Calculated properties

crystal & symmetry & system & expt. & method & remark & result \\
\hline
C6H2B2Cl2O4 & P-1, no. 2 & at a pressure of 2 GPa & C6H2B2Cl2O4 (P-1) at ambient pressure: volume = 13.04 Å³/atom (100 K, diffraction) & PET-MAD-S 1.6+D3(BJ) (machine-learned potential) & - & cell volume per atom 11.5 Å³/atom \\
GaSeCl & Pmmn & - & - & rev-vdW-DF2 & - & absorption edge at α = 10 μm⁻¹ 2.172 eV; reflectance (589 nm) 30.96 %; refractive index at a wavelength of 589 nm 3.453; optical extinction coefficient at a wavelength of 589 nm 0.422; refractive index at a wavelength of 193 nm 2.013; optical extinction coefficient at a wavelength of 193 nm 1.595 \\
TaNb2WSe8 (tantalum niobium tungsten selenide) & Pmm2, no. 25 & - & - & HSE06+D3(BJ) & - & ΔE_f -0.86 eV per atom \\
MgMnRu2 intermetallic & R-3m, no. 166 & -1.5% isotropic strain within the (0001) plane & - & PBEsol+DMFT & - & largest screened d-shell local moment in the paramagnetic phase 2.605 μ_B; maximum instantaneous local moment of a d shell 3.028 μ_B \\
LiAgScAlS4 & I-4, no. 82 & - & - & DFT-PBEsol & - & K_0 53 GPa \\
CdPb3Se2Te2 & R3m, no. 160 & - & - & PET-MAD-S 1.6 (machine-learned potential) & without LO-TO splitting & highest Γ-point phonon frequency 146 1/cm \\
rock-salt silver chloride & - & - & shear modulus = 8.1 GPa (rock salt, 300 K, Hill average of single-crystal constants, ultrasonic pulse), Young's modulus = 19.98 GPa (face centered cubic), C11 = 60.1 GPa (NaCl type, single crystal, 298 K), C12 = 36.1 GPa (cubic, single crystal, 298 K), C44 = 6.18 GPa (single crystal, 300 K) & DFT-PBEsol & - & Hill-averaged shear modulus G_H 7.79 GPa; isotropic Young's modulus in the Voigt–Reuss–Hill (VRH) scheme 22.35 GPa; C11 78.02 GPa; C12 46.73 GPa; C44 4.68 GPa \\
BaZnGa2Al intermetallic & I-4m2, no. 119 & - & - & DFT-r2SCAN & - & cell length a 4.452 Å; lattice parameter c 11.15 Å; crystallographic density D_x 5.549 g cm⁻³; mean nearest-neighbour distance 2.809 Å \\